DFT results

anti-NiAs-type niobium nitride, biaxial ε_∥ = -2%, (0001) plane by PET-MAD-S 1.6 (machine-learned potential) -> V/N 10.3 Å^3/atom; vs lab value: unstrained NbN (P63/mmc): volume 10.55 Å³/atom (diffraction)
cubic Pb1 Sn2 in Fm-3m by DFT (PBEsol) -> V/N 32.7 Å^3/atom
tetragonal Ga3 P2 Sb1 in I-4m2 by r2SCAN+rVV10 -> V/N 22.7 Å^3/atom
cubic Ca4 O3 S1 in Pm-3m by revPBE+D3(BJ) -> V/N 16.2 Å^3/atom
half-Heusler ScNiSb by PET-OMat-S (machine-learned potential) -> V/N 18.9 Å^3/atom
rock-salt tantalum carbide, biaxial ε_∥ = -1.6%, (001) plane by MACE-MPA-0 (machine-learned potential) -> V/N 10.9 Å^3/atom; vs lab value: unstrained TaC (Fm-3m): volume 11.04 Å³/atom (diffraction)
rock-salt TiC in Fm-3m by GFN1-xTB (tight binding) -> V/N 9.8 Å^3/atom; vs lab value: volume 10.13 Å³/atom (diffraction)
CrB-type scandium monosilicide by PET-OMAD-S (machine-learned potential) -> V/N 17.6 Å^3/atom
wurtzite boron phosphide in P63mc by CHGNet 0.3.0 (machine-learned potential) -> V/N 11.7 Å^3/atom; vs lab value: BP (F-43m): volume 11.68 Å³/atom (diffraction)
4H-Ag in P63/mmc, started as P63/mmc by PBE+D3(BJ) -> V/N 16.9 Å^3/atom; vs lab value: volume 18.04 Å³/atom (diffraction)
AlCu3 in P-6m2 by EAM (force field) -> V/N 13.0 Å^3/atom
α-lithium magnesium nitride in F-43m by PET-OMAD-S (machine-learned potential) -> V/N 10.2 Å^3/atom
tetragonal zinc aluminum telluride (ZnAl2Te4) in I-4 by PET-OMAD-S (machine-learned potential) -> V/N 29.8 Å^3/atom
hcp Y in P63/mmc by DFT (PBEsol) -> V/N 31.3 Å^3/atom; vs lab value: volume 33.79 Å³/atom (diffraction)
tetragonal C4 Nb1 Ta2 V1 in P4/mmm by DFT (PBEsol) -> V/N 10.5 Å^3/atom
rock-salt LiCl in Fm-3m by optB88-vdW -> V/N 16.6 Å^3/atom; vs lab value: volume 17.00 Å³/atom (diffraction)
tetragonal B2 N1 P1 in P-4m2, uniaxial strain ∥ [001]: +4.5% by optB88-vdW -> V/N 9.2 Å^3/atom
trigonal Ge3 Si1 in P3m1 by PET-OMat-S+D3(BJ) (machine-learned potential) -> V/N 22.2 Å^3/atom
NaYS2 in R-3m, at 0.5 GPa by DFT (LDA) -> V/N 21.0 Å^3/atom; vs lab value: NaYS2 (R-3m) at ambient pressure: volume 22.49 Å³/atom (302 K, diffraction)
monoclinic Al1 In3 N4 in Cm by DFT (PBE) -> V/N 14.6 Å^3/atom
HfNb2CN2 in P-3m1 by DFT (PBEsol) -> V/N 11.0 Å^3/atom
rock-salt lead(II) sulfide by DFT (LDA) -> V/N 24.9 Å^3/atom; vs lab value: volume 26.06 Å³/atom (250 K, diffraction)
tetragonal Cu2 La1 Si2 in I4/mmm by DFT (PBE) -> V/N 17.3 Å^3/atom
B2 ScPt by PET-OMAD-S (machine-learned potential) -> V/N 17.3 Å^3/atom; vs lab value: volume 17.48 Å³/atom (diffraction)
rhombohedral aluminum (Al) in R-3m by PET-OMAD-S (machine-learned potential) -> V/N 23.1 Å^3/atom; vs lab value: Al (Fm-3m): volume 16.41 Å³/atom (diffraction)
rhombohedral Si2 Ta1 Zr1 in R-3m by DFT (PBEsol) -> V/N 17.7 Å^3/atom
L12 NaPb3 by PBE+D3(BJ) -> V/N 28.8 Å^3/atom; vs lab value: volume 28.93 Å³/atom (diffraction)
rock-salt sodium bromide by DFT (PBEsol) -> V/N 26.0 Å^3/atom; vs lab value: volume 26.65 Å³/atom (305 K, diffraction)
B3 beryllium sulfide by PET-MAD-S 1.6+D3(BJ) (machine-learned potential) -> V/N 14.2 Å^3/atom
tungsten (W) by DFT (PBEsol) -> V/N 15.7 Å^3/atom; vs lab value: volume 15.85 Å³/atom (diffraction)
trigonal magnesium germanium nitride (MgGeN2) in P3m1, biaxial ε_∥ = -3%, (0001) plane by DFT (r2SCAN) -> V/N 11.4 Å^3/atom
cubic Ba4 Se1 Te3 in Pm-3m by PET-OMAD-S (machine-learned potential) -> V/N 40.4 Å^3/atom